formula	symmetry	system	lab value	theory	remark	result
KNbSe2	P63/mmc, no. 194	-1% equibiaxial strain in (0001)	unstrained KNbSe2 (P63/mmc): volume 22.34 Å³/atom (diffraction)	PET-OMAD-S (machine-learned potential)	-	volume 22 Å³ per atom
InBSCl4	F-43m, no. 216	-	-	DFT (PBE)	without LO-TO splitting	highest zone-center phonon frequency 656 cm⁻¹
TaNbO5	I4mm, no. 107	under an applied pressure of 6 GPa	-	PET-OMAD-S (machine-learned potential)	-	volume 18 Å³ per atom
BaPbRu2O6	P42/mcm, no. 132	-	-	hybrid DFT (HSE06)	-	net magnetic moment 0.4 μB per atom
PtNiSi	F-43m	at 10 GPa	PtNiSi (P-62m) at ambient pressure: band gap 0 eV (metallic, no gap)	DFT (PBEsol)	-	theoretical band gap 0.0 eV
LiLaBi2	P4/nmm, no. 129	+1.5% strain applied along the [110] axis	-	DFT (PBE)	doubtful	density of states within about 0.2 eV of the Fermi level 0.331 states/eV per atom
body-centered cubic V	-	-	volume 13.85 Å³/atom (300 K, diffraction)	SevenNet-0 (machine-learned potential)	-	volume 13 Å³ per atom
GeBi3SbTe7	P3m1, no. 156	-0.75% equibiaxial strain in (0001)	-	rVV10	-	lattice constant a 4.405 Å; lattice constant c 24.36 Å; density 6.955 g/cm³; mean distance to the nearest neighbour 3.102 Å; shortest distance from Ge to its first shell of neighbours 3.057 Å; longest distance from Ge to its first shell of neighbours 3.066 Å
ordered Sr0.5Ca0.5ZrO3	P4/mmm, no. 123	-	-	HSE06@PBE	-	theoretical smallest direct gap 5.595 eV
CuGaSiO4	Cc, no. 9	+1.5% equibiaxial strain in (001)	-	DFT (PBE)	-	theoretical smallest direct gap 1.056 eV
1T-NiTe2	P-3m1, no. 164	-2% strain applied along the [0001] axis	unstrained NiTe2 (P-3m1): band gap 0 eV (a metal, no gap)	PBE+D3(BJ)	-	theoretical band gap 0.0 eV
In6AlAs7	Cm	-0.8% uniaxial strain along [100]	-	DFT (PBEsol)	-	energy relative to the unstrained cell 0.281 meV/atom; uniaxial stress, positive in tension -0.396 GPa